DFT results

| crystal | space group | system | experiment | method | remark | result |
|---|---|---|---|---|---|---|
| MoSSe | - | free-standing 2D crystal, in-plane strain: +1.5%, biaxial | - | HSE06@PBE | doubtful | electron affinity 3.78 eV |
| TaPb2ScO6 | Pmm2, No. 25 | -3% uniaxial deformation along [100] | - | r2SCAN meta-GGA | - | longest Ta bond length in the first coordination shell 1.983 Å; mean transverse normal strain 1.502 % |
| Pb3Mg | Pm-3m, No. 221 | at the lattice parameters of MgIn3 | - | DFT (PBEsol) | doubtful | Fermi-surface average of vF 7.941 10⁵ m/s |
| InGa2Al3N6 | P3m1 | -2% uniaxial strain along [0001] | - | DFT (PBEsol) | - | mean transverse normal strain 0.483 % |
| InGa2AlO6 | R3 | - | - | DFT (PBE) | without LO-TO splitting | highest optical phonon frequency at Γ 641 cm^-1 |
| Sn3Cd2O8 | C2/m, No. 12 | - | - | DFT (PBEsol) | doubtful | hole effective mass (harmonic mean over directions) 2.715 m₀ |
| MnTiBa2O6 | P4/mmm, No. 123 | - | - | MACE-MPA-0 (machine-learned potential) | not the ground state | lowest q = 0 optical phonon frequency ν_opt (minus sign if imaginary) -210.3 cm^-1 |
| Co2Nb | P-3m1, No. 164 | - | Co2Nb (MgCu2 type, Fd-3m): band gap 0 eV (a metal, no gap) | DFT (PBE) | - | calculated band-gap energy 0.00 eV |
| Sn2Zr2SrBa3O12 | I4mm, No. 107 | - | - | DFT (PBE) | doubtful: it includes the strain energy of another functional's geometry | formation energy from the elements -2.73 eV atom⁻¹ |
| AlGaIn2O6 | R3, No. 146 | under biaxial strain of +1.5% in the (11-20) plane, other dimensions fixed | - | MACE-MPA-0 (machine-learned potential) | - | elastic strain energy 6.024 meV atom⁻¹; mean in-plane normal stress in the tension-positive convention 5.558 GPa |
| SrRuNO2 | P4/mmm | - | - | DFT (PBEsol) | - | near-Fermi-level density of states (DOS, window half-width ≈ 0.2 eV) 0.669 states/eV per atom; spin polarisation near the Fermi level -10.26 %; maximum local spin moment 0.293 μ_B |
| CdZnSnO4 | Imma | -4.5% uniaxial strain along [100] | - | HSE06@PBE | - | calculated band-gap energy 2.09 eV |
| wurtzite carborundum | - | - | SiC (3C (zinc blende), F-43m): highest zone-centre phonon 797.5 cm⁻¹ (292 K, FTIR reflectance) | DFT (PBE) | without LO-TO splitting | highest optical phonon frequency at Γ 817 cm^-1 |
| TiHf4C2N3 | R3m, No. 160 | -0.75% uniaxial deformation along [0001] | - | DFT (PBEsol) | - | calculated band-gap energy 0.00 eV |
| L12 Ag3Mg | - | - | - | PBEsol+SOC | - | calculated band-gap energy 0.00 eV |
| Rb2FeCoF6 | Fm-3m | - | - | r2SCAN meta-GGA | - | maximum local spin moment 4.030 μ_B |
| Sr2AlNbO6 (strontium aluminum niobate) | P4/mmm, No. 123 | - | - | DFT (PBE) | - | unit-cell parameter a 3.960 Å; lattice parameter c 7.867 Å; volumetric mass density 5.265 g/cm3; average nearest-neighbour interatomic distance 2.102 Å |
| MgCdSTe | P3m1 | +2% biaxial strain in the (0001) plane | - | PW91 | - | lowest q = 0 optical phonon frequency ν_opt (minus sign if imaginary) 42.87 cm^-1 |
| FeNi3 | R-3m, No. 166 | -3.6% [0001] uniaxial strain, lateral dimensions fixed | unstrained FeNi3 (Cu3Au type, Pm-3m): saturation moment per atom 1.2 μB (ordered, approximate) | DFT (PBE) | - | total magnetic moment per atom 1.05 μ_B/atom |
| rock-salt InN | Fm-3m | +0.75% shear strain between [110] and [001] | - | WC | - | density of states at the Fermi energy 0.004 states/eV per atom |
| wurtzite GaP | P63mc | +1.5% uniaxial strain along [1-100], other dimensions held | GaP (F-43m): electron mass 0.25 m_e (n-type, cyclotron mass, B along [100], pulsed-field cyclotron resonance) | PW91 | - | average electron effective mass 0.18 m₀ |
| Pb4MgS3Se2 | Cm, No. 8 | sheared by +3% between the [001] and [010] axes | - | PET-OMAD-S (machine-learned potential) | - | elastic strain energy 2.898 meV atom⁻¹; shear stress 1.221 GPa |
| Al3NPAs | P3m1, No. 156 | - | - | PET-OMat-S (machine-learned potential) | - | Hill-averaged shear modulus GH 38.88 GPa; Young's modulus (Voigt–Reuss–Hill average) 101.5 GPa; elastic tensor component C11 127.5 GPa; elastic tensor component C12 60.41 GPa; elastic tensor component C13 55.16 GPa; elastic tensor component C33 202.1 GPa |
| CoAgAl2 | P4/mmm | - | - | r2SCAN meta-GGA | - | formation energy from the elements -0.31 eV atom⁻¹ |
| InBTeF4 | F-43m, No. 216 | - | - | DFT (PBE) | doubtful; without LO-TO splitting | highest optical phonon frequency at Γ 1005 cm^-1 |
| Pb3ZrTi2O9 | Pm | -0.8% biaxial strain in the (010) plane | - | PBE+U | - | calculated smallest direct gap 2.727 eV |
| Sn2GeSi4 | R3m, No. 160 | (0001)-plane biaxial strain: +0.5% | - | DFT (PBE) | - | V/N 25.1 Å3/atom |
| Sc4Se3Te3 | - | sheet | - | DFT (PBE) | - | electron affinity 4.91 eV |
| TiNb3Co4 | P4/mmm | +2% biaxial strain in the (001) plane | - | MACE-MPA-0 (machine-learned potential) | doubtful: it relaxed to a cell whose proportions differ from the given one's by over 8% | V/N 14.4 Å3/atom |
| Sn2LaKO6 | P4/mmm, No. 123 | initial space group Cm | - | DFT (PBE) | doubtful: it includes the strain energy of another functional's geometry | total-energy difference E − E_P4/mmm -0.03 meV atom⁻¹ |
| ZnN4H8Br2 | C2/m, No. 12 | (001)-plane biaxial strain: +1% | - | HSE06@PBE | - | calculated band-gap energy 5.63 eV |
| Ge2BiSbTe5 | R3m | -1.6% biaxial strain in the (0001) plane | - | DFT-LDA | - | elastic strain energy 4.221 meV atom⁻¹; mean in-plane normal stress in the tension-positive convention -1.387 GPa |